Computed values

PET-OMat-S (machine-learned potential) run on tetragonal CuPtCo2 (P4mm, tetragonal) finished: volume = 12.4 A^3/atom
SevenNet-l3i5 (machine-learned potential) run on YTiH6 (Fm-3m) finished: volume = 15.7 A^3/atom
MACE-MPA-0 (machine-learned potential) run on monoclinic Pt3ZrGe2Si2 (Pm, monoclinic) finished: volume = 16.7 A^3/atom
GGA-PBEsol run on rhombohedral AuK5P2 (R-3m, rhombohedral) finished: volume = 29.4 A^3/atom; vs measured: AuK5P2 (P63/mmc): volume 32.18 Å³/atom (diffraction)
r2SCAN meta-GGA run on trigonal InB5P3Sb3 (P3m1, trigonal) finished: volume = 17.2 A^3/atom
r2SCAN+D4 run on rhombohedral COTe (R3m, rhombohedral) finished: volume = 27.0 A^3/atom
r2SCAN+rVV10 run on orthorhombic Ni5Ti (Cmmm, orthorhombic), +1.5% biaxial strain in the (001) plane finished: volume = 11.1 A^3/atom
r2SCAN meta-GGA run on trigonal BiPbAu (P3m1, trigonal), -1% biaxial strain in the (0001) plane finished: volume = 29.3 A^3/atom
GGA-PBEsol run on NpSn3 (P4/mmm), +1% biaxial strain in the (100) plane finished: volume = 24.1 A^3/atom; vs measured: unstrained NpSn3 (Pm-3m): volume 24.77 Å³/atom (diffraction)
HSE06+D3 run on monoclinic C2H8CdI2N4Se2 (P21/c, monoclinic) finished: volume = 16.8 A^3/atom
HSE06 hybrid DFT run on monoclinic FeSbTe (P21/c, monoclinic), +2.25% uniaxial strain along [100] finished: volume = 20.2 A^3/atom
DFT-LDA run on tetragonal ordered In0.5Ga0.5As0.5Sb0.5 (P4/mmm, tetragonal), at 1.5 GPa finished: volume = 22.0 A^3/atom
r2SCAN+rVV10 run on monoclinic Sn2GeCuSe4 (Pm, monoclinic) finished: volume = 24.5 A^3/atom
r2SCAN meta-GGA run on trigonal Ti3Sr2BaO9 (P-3m1, trigonal), +0.8% biaxial strain in the (0001) plane finished: volume = 12.4 A^3/atom
r2SCAN+D3(BJ) run on triclinic C16H4I4Sb4 (P-1, triclinic), at 1.5 GPa finished: volume = 17.2 A^3/atom
GGA-PBEsol run on Pb4Zr3O10 (I4/mmm) finished: volume = 14.7 A^3/atom
r2SCAN+SOC run on Hf2Cu2AlSiAs2 (P-4m2) finished: volume = 16.1 A^3/atom
PET-OMat-S (machine-learned potential) run on tetragonal ordered Ta0.8Nb0.2W (P4/mmm, tetragonal) finished: volume = 17.1 A^3/atom
MACE-MPA-0 (machine-learned potential) run on tetragonal NiY5Se4 (I4/m, tetragonal), +2.4% biaxial strain in the (001) plane finished: volume = 25.2 A^3/atom
r2SCAN meta-GGA run on monoclinic Ni3HfSi4 (Pm, monoclinic), -1.5% biaxial strain in the (010) plane finished: volume = 13.4 A^3/atom
r2SCAN meta-GGA run on tetragonal Ga2NiCoZr8 (P422, tetragonal) finished: volume = 19.4 A^3/atom
HSE06+D3 run on monoclinic C4H4O2 (P21, monoclinic), +3% biaxial strain in the (001) plane finished: volume = 10.5 A^3/atom; vs measured: unstrained C4H4O2 (P21): volume 10.67 Å³/atom (226 K, diffraction)
r2SCAN meta-GGA run on Ti5Rh4Al (P4/mmm) finished: volume = 15.0 A^3/atom
rVV10 run on triclinic C2H6N10O2 (P-1, triclinic), at 2 GPa finished: volume = 8.2 A^3/atom; vs measured: C2H6N10O2 (P-1) at ambient pressure: volume 8.73 Å³/atom (153 K, diffraction)
SevenNet-0 (machine-learned potential) run on tetragonal PtFe7 (I4/mmm, tetragonal) finished: volume = 12.5 A^3/atom
r2SCAN meta-GGA run on Ti5Ni3Pd3Al (Imm2), at 3 GPa finished: volume = 14.0 A^3/atom
vdW-DF-C09 run on cubic CsH (Pm-3m, cubic), +3% biaxial strain in the (111) plane finished: volume = 26.9 A^3/atom; vs measured: unstrained CsH (Fm-3m): volume 32.40 Å³/atom (diffraction)
r2SCAN meta-GGA run on BaAs2O6 (C2/c), +1.5% uniaxial strain along [001] finished: volume = 14.3 A^3/atom
DFT-LDA run on orthorhombic CuUKSe3 (Cmcm, orthorhombic) finished: volume = 24.1 A^3/atom
r2SCAN meta-GGA run on Sr4Cd3Ga (Pmm2) finished: volume = 34.2 A^3/atom
optPBE-vdW run on cubic FeBaO3 finished: volume = 12.4 A^3/atom; vs measured: FeBaO3 (R3m): volume 13.08 Å³/atom (293 K, diffraction)
PET-MAD-S 1.6 (machine-learned potential) run on triclinic BiAg6SbTe4Se4 (P1, triclinic) finished: volume = 30.6 A^3/atom